Calculated properties

Zr5CuPb3 (P63/mcm), (10-10)-plane biaxial strain: +0.5% by DFT (PBE) -> V/N 22.3 Å³ per atom
Al3As2Sb (I-4m2), lattice parameters set to Ga3As2Sb values by DFT-LDA (remark: without LO-TO splitting) -> top zone-centre optical mode 378 cm^-1
Heusler LuCu2In, P = 15 GPa by DFT (PBEsol) -> lowest optical phonon frequency at Γ (imaginary shown as negative) 157.5 cm^-1
InGaN2 (P3m1) by r2SCAN meta-GGA -> V/N 13.6 Å³ per atom
InBNSb (P3m1), (11-20)-plane biaxial strain: +0.75% by DFT (PBE) (remark: doubtful) -> mean Fermi speed 3.584 10⁵ m/s
wurtzite GaP by DFT (PBEsol) -> computed smallest direct gap 1.298 eV [measured: GaP (P63mc): band gap = 2.19 eV (nanostructure, film, 10 K, photoluminescence excitation)]
Ti7NbC4 (R3m) by DFT (PBE) -> density of states within about 0.4 eV of the Fermi energy 0.568 states/eV per atom
CaSnPb2 (P4/mmm) by PBEsol+D3(BJ) (remark: doubtful: it includes the strain energy of another functional's geometry) -> formation energy -0.43 eV atom⁻¹
TiTaSi (Pnma) by PW91 (remark: doubtful: it includes the strain energy of another functional's geometry) -> formation energy -0.56 eV atom⁻¹
RbKCa2F6 (Fm-3m) by SevenNet-l3i5 (machine-learned potential) (remark: without LO-TO splitting) -> top zone-centre optical mode 454 cm^-1
ordered In0.5Ga0.5S (P-6m2), lattice parameters set to InGaSe2 values by PET-OMat-S+D3(BJ) (machine-learned potential) (remark: without LO-TO splitting) -> top zone-centre optical mode 298 cm^-1
ordered W0.5Mo0.5N (P-3m1), (0001)-plane biaxial strain: -1% by WC -> density of states within about 0.2 eV of the Fermi energy 0.432 states/eV per atom, mean Fermi speed 7.509 10⁵ m/s
BC2P (P2221) by DFT (PBE) -> V/N 8.3 Å³ per atom
InVS2Se2 (Cm), +2.25% uniaxial strain along [001] by PBE+D3(BJ) -> density of states within about 0.2 eV of the Fermi energy 0.264 states/eV per atom, spin polarization near EF 76.25 %, maximum atom-resolved spin moment 1.718 Bohr magnetons, strain-induced change in total energy 2.251 meV atom⁻¹, uniaxial stress (tension positive) 1.535 GPa
CoAl (R-3m), spins alternating (10-11) planes by DFT (PBEsol) -> V/N 11.8 Å³ per atom
CaZnCl4 (P2/m) by PBE+D3(BJ) -> Hill-averaged shear modulus GH 10.62 GPa, E_VRH 27.32 GPa, isotropic Poisson ratio (VRH) 0.287
YCd4BiO4 (P4/mmm) by DFT (PBE) -> elastic stiffness coefficient c44 26.66 GPa, polycrystalline longitudinal sound velocity 3.700 km s⁻¹
CsNaOs4O12 (I-4m2) by DFT (PBEsol) -> crystallographic density Dx 7.173 g/cm³, average distance from each atom to its closest neighbor 2.023 Å, unit-cell parameter a 7.143 Å, length of lattice vector c 10.06 Å, Na-site bond length averaged over the 6 nearest neighbours 3.113 Å
VPt2Si3 (Pmc21) by PET-OMAD-S (machine-learned potential) (remark: without LO-TO splitting) -> top zone-centre optical mode 420 cm^-1
Mg2SnGeO6 (R3) by DFT (PBE) -> formation energy -2.07 eV atom⁻¹
Cu2Al2SbPCl2 (C2), +1.6% biaxial strain in the (100) plane, other dimensions held by DFT (PBE) -> strain-induced change in total energy 3.633 meV atom⁻¹, average in-plane stress (tensile positive) 1.473 GPa
GeC, two-dimensional crystal, uniaxial strain of +0.8% parallel to the shortest primitive vector by DFT (PBEsol) (remark: without LO-TO splitting) -> top zone-centre optical mode 858 cm^-1
Be2TaScSn2 (P-3m1), P = 4 GPa by DFT (PBE) -> computed band gap Eg 0.00 eV
ordered PtS0.5Se1.5 (Pm) by PBE+D3(BJ) -> V/N 19.2 Å³ per atom